Simulation summary

In experiments on unstrained CaV2O6 (C2/m), the static permittivity is 10.2 (powder, microwave dielectric measurement). We ran r2SCAN on CaV2O6 (C2/m) (-4.5% biaxial strain in the (001) plane, other dimensions held) and found that its ε(0) is 9.8. Experiment gives unstrained ZnV2O6 (C2/m) a static permittivity of 14.6 (polycrystal, microwave dielectric measurement). When ZnV2O6 (Amm2) (+2% biaxial strain in the (001) plane) is calculated with r2SCAN, the ε(0) is 16.1. When Ba2LaAsO6 (C2/m) is calculated with r2SCAN, the ε(0) is 23.3. We ran r2SCAN on KHO (Cmc21) and found that its ε(0) is 7.7. When Li2AgBiBr6 (R3) (on the lattice of Li2AgBiCl6) is calculated with r2SCAN, the ε(0) is 10.8. We ran PBEsol on ordered MgS0.6Se0.2Te0.2 (Imm2) (+4.5% shear strain between [100] and [010]) and found that its ε(0) is 7.3. We ran PBEsol on CsRbLi4Sb2 (Pmm2) (remark: doubtful) and found that its ε(0) is 11.7. When SrPdF6 (Fm-3m) is calculated with PBEsol, the ε(0) is 4.5. When ZnTa2O6 (Pbcn) is measured, the static permittivity is 38 (ceramic, at microwave frequency). When trirutile ZnTa2O6 is calculated with r2SCAN, the ε(0) is 39.2. We ran r2SCAN on CdAlSbS (R3m) (remark: doubtful) and found that its ε(0) is 10.8. When ordered ZnSn0.5Si0.5O3 (R3) is calculated with PBEsol, the ε(0) is 15.8. As measured, Ge3N4 (amorphous) has a static permittivity of 8 (CVD film). When spinel Ge3N4 is calculated with r2SCAN+D3(BJ), the ε(0) is 14.5.